First-principles data

| formula | space group | system | functional | remark | result | lab value |
|---|---|---|---|---|---|---|
| tetragonal MgSe$_{5}$Zn$_{4}$ | I-4, no. 82 | - | HSE06 | - | lattice parameter a 9.092 Å; unit-cell edge length c 5.755 Å | - |
| orthorhombic Al$_{8}$CoRu$_{7}$ | Cmmm, no. 65 | - | PBEsol | - | lattice parameter a 5.914 Å; unit cell dimension b 8.384 Å; unit-cell edge length c 8.376 Å | - |
| tetragonal AlFe$_{2}$Hf | P4/mmm, no. 123 | Zr$_\text{Hf}$, 12.5% Zr substitution | r2SCAN | doubtful: the cells may be in different spin or electronic states, so their differences needn't come from the stated change | lattice parameter a 4.230 Å; unit-cell edge length c 3.054 Å; mean dopant-site bond length (CN = 8) 2.597 Å; per-atom volume change ΔV/V$_{0}$ 1.805 % | - |
| La3Rh2C2N3 | I4/mmm | - | r2SCAN | - | lattice parameter a 3.787 Å; unit-cell edge length c 20.30 Å | - |
| tetragonal GeHg$_{2}$Te$_{4}$ | I-4, no. 82 | Au$_\text{Hg}$ (site 2 of 2), 1 out of 10 | r2SCAN | - | lattice parameter a 6.150 Å; unit-cell edge length c 12.26 Å; mean dopant-site bond length (CN = 4) 2.725 Å; per-atom volume change ΔV/V$_{0}$ -1.383 % | - |
| triclinic Ga$_{6}$InSb$_{7}$ | P1, no. 1 | Cd$_\text{Ga}$ (site 1 of 3), 1 out of 12 | PBEsol | - | lattice parameter a 6.177 Å; unit cell dimension b 7.564 Å; unit-cell edge length c 9.802 Å; mean dopant-site bond length (CN = 4) 2.749 Å; per-atom volume change ΔV/V$_{0}$ 0.454 % | - |
| As$_{5}$Sc$_{4}$Ti | - | (100) slab, ~8 Å thick ({310} of the parent cubic lattice) | PBEsol | - | lattice parameter a 5.350 Å; unit cell dimension b 8.446 Å; average distance from each atom to its closest neighbor 2.573 Å; vertical height h between the lowest and highest atoms 7.964 Å | - |
| tetragonal Ga$_{3}$In | P4mm, no. 99 | Sn$_\text{In}$, 1 out of 8 | PBEsol | - | lattice parameter a 4.163 Å; unit-cell edge length c 4.579 Å; mean dopant-site bond length (CN = 12) 3.063 Å; per-atom volume change ΔV/V$_{0}$ 0.112 % | - |
| monoclinic IrO$_{4}$Y | P2$_{1}$/c, no. 14 | - | r2SCAN | - | lattice parameter a 7.548 Å; unit cell dimension b 5.302 Å; unit-cell edge length c 7.322 Å | - |
| cubic F$_{3}$Ti | - | Zr$_\text{Ti}$, 1 out of 8 | r2SCAN | - | lattice parameter a 3.961 Å; mean dopant-site bond length (CN = 6) 1.987 Å; per-atom volume change ΔV/V$_{0}$ 3.919 % | - |
| Heusler Au$_{2}$InZr | Fm-3m, no. 225 | - | r2SCAN | - | lattice parameter a 6.770 Å | a = 6.73 Å (diffraction) |
| HfTi3Ge2Si6 | C2 | Al substituting for Ge (10-fold site), 1 in 6 | r2SCAN | - | lattice parameter a 4.909 Å; unit cell dimension b 8.434 Å; unit-cell edge length c 8.687 Å; mean dopant-site bond length (CN = 10) 2.733 Å; per-atom volume change ΔV/V$_{0}$ 0.158 % | - |
| Al2O3 | Pm | Cd substituting for Al (site 6 of 6), 1 in 12 | r2SCAN | - | lattice parameter a 7.424 Å; unit cell dimension b 3.126 Å; unit-cell edge length c 7.521 Å; mean dopant-site bond length (CN = 6) 2.179 Å; per-atom volume change ΔV/V$_{0}$ 4.960 % | - |
| rhombohedral CuRu$_{3}$Ta$_{2}$Ti$_{2}$ | R3m, no. 160 | - | r2SCAN | - | lattice parameter a 4.391 Å; unit-cell edge length c 21.58 Å | - |
| BSF | P21/m | - | r²SCAN+D3(BJ) | - | lattice parameter a 4.938 Å; unit cell dimension b 3.069 Å; unit-cell edge length c 5.999 Å | - |
| α-Ta2C | P-3m1 | Sc substituting for Ta, 1 in 18 | r2SCAN | - | lattice parameter a 3.116 Å; unit-cell edge length c 4.958 Å; mean dopant-site bond length (CN = 3) 2.262 Å; per-atom volume change ΔV/V$_{0}$ 0.694 % | - |